Computed values

- cuprite (Cu2O), +3% equibiaxial strain in (110): PBE0 calculated bandgap energy 2.65 eV [experiment: unstrained Cu2O (Pn-3m): band gap = 2.2 eV (direct)]
- AgAlS2 (space group No. 156): HSE06 calculated bandgap energy 2.85 eV [experiment: AgAlS2 (I-42d): band gap = 3.13 eV (single crystal, room-temperature gap)]
- Si3Ge2Sn (space group No. 119), +1.2% uniaxial deformation along [001]: OFR2 calculated direct band gap 0.363 eV
- SrAlGaSe4 (space group No. 40): HSE06 calculated bandgap energy 3.38 eV